| Crystal | Symmetry | expt. | Method | Result |
|---|---|---|---|---|
| Ti4Ge3Si | #11 | - | DFT-r2SCAN | formation energy -0.66 eV atom⁻¹ |
| Ba2YBiO6 | #225 | - | HSE06+D3 | theoretical electronic band gap 4.32 eV |
| TaNi5Zn2 | I4/mmm | - | DFT-r2SCAN | total magnetic moment per atom 0.00 μ_B/atom |
| mullite-type Bi2Ga4O9 | - | volume = 12.96 Å³/atom (diffraction) | r2SCANh | average volume per atom 12.9 Å³ per atom |